When AuSbZr2O6 [#123] is calculated with HSE03 (remark: doubtful: the step to a band edge, which was taken from another method's bands, may not hold here), the calculated energy band gap is 0.56 eV. We ran PBE on KLaHf2O6 [#123] and found that its calculated energy band gap is 3.38 eV. When MgSiAs2 [Pna21] (on the lattice of MgSiP2) is calculated with GLLB-SC, the calculated energy band gap is 2.53 eV. When unstrained MgSiAs2 (I-42d) is measured, the band gap is 1.83 eV. We ran HSE03 on In6AlP3Sb4 [#160] (at 1 GPa) and found that its calculated energy band gap is 0.00 eV. When W4Mo3 [#12] is calculated with r2SCAN, the calculated energy band gap is 0.00 eV. When yttrium ruthenate pyrochlore is calculated with revPBE, the calculated energy band gap is 0.00 eV. When Mg2Hg3S4Se [#160] is calculated with optB86b-vdW, the calculated energy band gap is 0.33 eV. We ran r2SCANh on YScAlN3 [#156] and found that its calculated energy band gap is 1.33 eV. When Hf2ZrTiO8 [#82] (+2.4% biaxial strain in the (100) plane, other dimensions held) is calculated with PBEsol, the calculated energy band gap is 3.39 eV. When Sn2SiGeS4Se4 [#5] is calculated with HSE06@PBE, the calculated energy band gap is 2.71 eV. When BiSbTe3 [#11] is calculated with PBE+D3(BJ), the calculated energy band gap is 0.16 eV. We ran PBE+D3(BJ) on In4Ga4SSe7 [#6] (+1.2% uniaxial strain along [010]) and found that its calculated energy band gap is 0.36 eV.